Computed values

When cadmoselite (CdSe) is calculated with PET-MAD-S 1.6 (machine-learned potential), the volume is 28.8 Å³ per atom. Experiment gives CdSe (P63mc) a volume of 28.05 Å³/atom (diffraction).
We ran CHGNet 0.3.0 (machine-learned potential) on Fe2 O7 P2 (space group C2/m, No. 12) (remark: doubtful: it relaxed to a cell whose proportions differ from the given one's by over 8%) and found that its volume is 11.5 Å³ per atom. As measured, Fe2 O7 P2 (P21/c) has a volume of 10.37 Å³/atom (296 K, diffraction).
We ran PBEsol on Ta3 Te4 (space group P6$_{3}$/m, No. 176) and found that its volume is 25.1 Å³ per atom.
When Ba2LaPt3Sn3 (space group R32) is calculated with LAK, the volume is 29.4 Å³ per atom.
We ran HSE12+SOC on Mg2 N1 Sb1 (space group R$\bar{3}$m, No. 166) and found that its volume is 16.5 Å³ per atom.
We ran HSE06 on SrCuO6I (space group P312) (-0.75% uniaxial strain along [1-100]) and found that its volume is 13.5 Å³ per atom.
When Cr1 Si1 Te3 (space group R$\bar{3}$, No. 148) (+1.6% [1$\bar{1}$00] uniaxial strain) is calculated with rVV10, the volume is 28.6 Å³ per atom.
When Mg4 S1 Se1 Te2 (space group Amm2, No. 38) is calculated with PBEsol, the volume is 28.5 Å³ per atom.
We ran LDA on Ag1 Cd1 (space group I4$_{1}$/amd, No. 141) and found that its volume is 17.4 Å³ per atom. In the lab, Ag1 Cd1 (Pm-3m) shows a volume of 18.46 Å³/atom (diffraction).
When Hf2 Te6 Ti1 (space group P$\bar{3}$m1, No. 164) ((0001) biaxial strain, ε = +1%) is calculated with HSE06+D3(BJ), the volume is 27.2 Å³ per atom.
We ran PET-MAD-S 1.6 (machine-learned potential) on Cu1 Ga1 Ir1 Pd1 (space group F$\bar{4}$3m, No. 216) ((001) biaxial strain, ε = +1%) and found that its volume is 13.4 Å³ per atom.
We ran LDA on ordered VW$_{0.5}$Mo$_{0.5}$ (space group Fm$\bar{3}$m, No. 225) (under 1.5 GPa pressure) and found that its volume is 13.7 Å³ per atom.
We ran HSE06 on Ba8Si3GeO16 (space group Pm) and found that its volume is 16.3 Å³ per atom.
When KNaLiAsS4 (space group I-4) is calculated with r2SCAN+rVV10, the volume is 23.3 Å³ per atom.
We ran LDA on V3Ru (space group Immm) and found that its volume is 12.6 Å³ per atom.
When NaLi2AgSr2S4 (space group Cm) is calculated with r²SCAN, the volume is 22.1 Å³ per atom.
We ran r²SCAN on CrRh2 (space group P63/mmc) (+1% biaxial strain in the (11-20) plane) and found that its volume is 13.2 Å³ per atom.
We ran LDA on Y3NiAl5 (space group P-62m) and found that its volume is 19.1 Å³ per atom.
We ran MACE-MPA-0 (machine-learned potential) on YRu2SiP (space group I4mm) and found that its volume is 16.4 Å³ per atom.
When Ca1 Ge1 (space group Cmcm, No. 63) ((001) biaxial strain, ε = +1.5%) is calculated with HSE06, the volume is 25.4 Å³ per atom.
We ran PET-OMat-S (machine-learned potential) on Ir3 Mg1 (space group Imm2, No. 44) ((001) biaxial strain, ε = -2.25%) and found that its volume is 14.3 Å³ per atom.
When Mg1 N1 Sr3 (space group Pm$\bar{3}$m, No. 221) is calculated with r²SCAN, the volume is 30.8 Å³ per atom.
When Al2 As3 In5 P4 (space group R3m, No. 160) ((0001) biaxial strain, ε = +2.4%) is calculated with r2SCAN+D4, the volume is 25.9 Å³ per atom.
When Au1 Ca2 P2 Pt1 (space group P$\bar{6}$m2, No. 187) is calculated with SevenNet-0 (machine-learned potential), the volume is 20.8 Å³ per atom.